formula	space group	case	observed	method	remark	result
rhombohedral MgSiTe3	R3m	-	-	r²SCAN	doubtful: it includes the strain energy of another functional's geometry	formation energy -0.22 eV per atom
karrooite (MgTi2O5)	Cmcm	-	volume 11.37 Å³/atom (diffraction)	GGA-PBEsol	-	volume 11.3 Å³ per atom
zinc-blende InP	F-43m	(110) surface, 8.3 Å film	bulk InP (zincblende, F-43m): band gap 1.42 eV (direct)	HSE06@PBE	-	computed smallest direct gap 1.968 eV
alpha-sodium cobalt oxide	-	-	-	GGA-PBE	-	volume 9.7 Å³ per atom
FeAsS	P21/c	(010) surface, 5.6 Å film	-	DFT-LDA	doubtful	ionization energy 5.13 eV
orthorhombic CdAs (001)	Pbca	t_film = 12.2 Å	-	PBE+D4	doubtful: it includes the strain energy of another functional's geometry	surface energy 0.58 J/m²
orthorhombic Hf2TiCN2 (010)	Imm2	t_film = 9.0 Å	-	r²SCAN	-	work function 2.66 eV
Mg2CdZnS4	Pm	-	-	HSE06@PBE	-	computed band gap 3.14 eV
Zr2InC MAX phase	P63/mmc	(11-20) surface, 6.7 Å film	-	r2SCAN+rVV10	doubtful: it includes the strain energy of another functional's geometry	surface energy 2.25 J/m²
orthorhombic InGaAlAs3	Imm2	-	-	DFT-LDA	-	hole mass (harmonic mean over directions) 0.082 m_e
orthorhombic PtNiSi2	Pmn2_1	-	-	GGA-PBE	-	volume 13.9 Å³ per atom
BeSiP2	-	film with its surfaces parallel to the (11-20) planes, film thickness ~11 Å, plane indexed on the ordered lattice, Sb replacing the outermost P atoms	-	PBEsol+D3	-	electron affinity 4.64 eV
cubic aluminium fluoride (AlF3)	Pm-3m	-	AlF3 (R-3c): volume 10.90 Å³/atom (diffraction)	PET-MAD-S 1.6 (machine-learned potential)	-	volume 11.7 Å³ per atom
monoclinic Ga2Al2SiO8 (001)	C2/m	t_film = 14.9 Å	-	GGA-PBEsol	-	mean distance to the nearest neighbour 1.800 Å; distance between the film's outermost nuclei 14.31 Å; shortest distance between two atoms 1.741 Å
TiCu	P-6m2	(11-20) surface, 6.8 Å film	-	GGA-PBE	-	work function 3.56 eV
tetragonal SnCuO2	P4mm	-	-	PBE+D3+U+SOC	-	density of states within about 0.2 eV of the Fermi level 0.486 states/eV per atom; mean Fermi velocity 3.027 10⁵ m/s